How well do first-principles methods describe C14H16B2FeO4 (C2/m)?

Volume
- calculated, r2SCAN+rVV10: 8.61 Å³/atom
- expt.: 9.13 Å³/atom (150 K, diffraction)